Formula, Symmetry, Case, experiment, Theory, Remark, Result
Ba2HgO2Br2, #12, under uniaxial strain of +2.4% in the [001] direction, -, DSH, -, calculated bandgap energy 6.24 eV
Al2S2Se, Imm2, -, -, DFT (PBEsol), -, formation energy from the elements -0.96 eV/atom
CaLaPdZn, #216, keeping the CaLaPdAu lattice, -, DFT (PBEsol), -, "near-Fermi-level density of states (DOS, window half-width ≈ 0.2 eV) 0.698 states/eV per atom; average Fermi velocity 4.622 10⁵ m/s; isotropically averaged Drude plasma energy 4.486 eV; direction-averaged ρλ 12.60 10⁻¹⁶ Ω m²"
CaPdAl6, #123, -, -, DFT (PBEsol), -, lowest zone-centre optic mode frequency (negative when imaginary) 101.2 cm-1; ab-plane electron-phonon resistivity at room temperature 10.98 μΩ cm; c-axis electron-phonon resistivity at room temperature 15.21 μΩ cm; electron-phonon interaction constant lambda 0.306; electronic mean free path ℓ at room temperature 13.49 nm
CsH2I, Pmmn, +0.8% biaxial strain in the (001) plane, -, GW (G0W0@LDA), -, calculated min. direct gap 6.591 eV
IBr3, #2, pressurized to 2 GPa, -, DFT (LDA), -, calculated bandgap energy 0.56 eV
RbYIn2I6, #146, -, -, PET-MAD-S 1.6 (machine-learned potential), -, elastic stiffness constant C44 4.76 GPa; Poisson's ratio (Hill) 0.409; longitudinal sound velocity vl (polycrystalline) 1.743 km s⁻¹; vt (polycrystal) 0.684 km s⁻¹; elastic-constant Debye temperature TD 63.58 K
HfTi2SiO8, #35, -, -, r²SCAN+D3(BJ)-ATM, -, formation energy from the elements -3.26 eV/atom
TeS2, #166, -, -, HSEsol, -, calculated bandgap energy 0.75 eV
Hf3TiIn, #44, -, -, DFT (r2SCAN), without LO-TO splitting, highest optical phonon frequency at Γ 218 cm-1
ordered Ba0.75Sr0.25CaSn, #6, -, -, PET-MAD-S 1.6 (machine-learned potential), -, formation energy from the elements -0.83 eV/atom
In2O3, #160, -, In2O3 (Ia-3): thermal conductivity 10 W/(m K) (300 K), DFT (r2SCAN), -, lowest zone-centre optic mode frequency (negative when imaginary) 93.85 cm-1; in-plane (⊥ c) lattice thermal conductivity at room temperature 6.584 W m⁻¹ K⁻¹
zinc-blende GaN, F-43m, -, GaN (P63mc): volume 11.52 Å³/atom (diffraction), GFN1-xTB (tight binding), -, volume 12.9 Å³ per atom
NaGaGeSeS3, P1, -, -, DFT (PBEsol), -, formation energy from the elements -0.67 eV/atom
Nb5Ag, #65, "[100] axis strained by +3%, remaining dimensions unchanged", -, HSEsol, -, "near-Fermi-level density of states (DOS, window half-width ≈ 0.2 eV) 0.707 states/eV per atom"
full-Heusler TiRu2Ge, -, applied [110]–[001] shear of +5.4%, -, rev-vdW-DF2, without LO-TO splitting, highest optical phonon frequency at Γ 252 cm-1